DFT results

HSEsol gives the beryllium cadmium oxide Be3CdO4 in Amm2, No. 38 a calculated smallest direct gap of 3.735 eV.
PBE+D3(BJ)-ATM predicts that ordered AlP0.5As0.5 in P3m1, No. 156 (biaxial ε∥ = -4.5%, (11-20) plane) has a calculated smallest direct gap of 1.326 eV.
PBE gives spinel Al2HgS4 a calculated smallest direct gap of 1.277 eV.
r²SCAN gives a sheet of KBiCl4 a calculated smallest direct gap of 3.274 eV.
As measured, Bi2S3 (Pnma) has a smallest direct gap of 1.7 eV (electrodeposited film). PBEsol+D3(BJ) gives bismuth sulfide in R-3m, No. 166 a calculated smallest direct gap of 0.257 eV.
In experiments on unstrained SiO2 (P42/mnm), the optical gap is 8.75 eV (single crystal, 290 K, optical absorption threshold). PBE gives silica in Pna2_1, No. 33 (biaxial ε∥ = -1.5%, (001) plane) a calculated smallest direct gap of 5.696 eV.
Measurements on unstrained BaTiO3 (Pm-3m) find a band gap of 3.41 eV (thermal gap from high-temperature equilibrium conductivity (above 600 C), conductivity minimum vs PO2). B3LYP gives cubic perovskite barium titanate (biaxial ε∥ = +1%, (001) plane) a calculated smallest direct gap of 3.387 eV.
r²SCAN predicts that intermetallic ScTaPd2Pb2 in R3m, No. 160 has a calculated smallest direct gap of 1.117 eV.